Task: estimate the r²SCAN+U+rVV10 result for TiCu2F8 (C2/m).
Answer: volume 11.8 Å³ per atom

Task: estimate the r²SCAN+U result for UTl3I7 (P1).
Answer: volume 47.9 Å³ per atom

Q: What does r2SCAN give for AlGa3Zn4 (C2/m)?
A: The volume is 17.0 Å³ per atom.

Q: What does r2SCAN give for EuB6 (Pm-3m)?
A: The volume is 10.2 Å³ per atom.
In experiments on it, the volume is 10.51 Å³/atom (diffraction).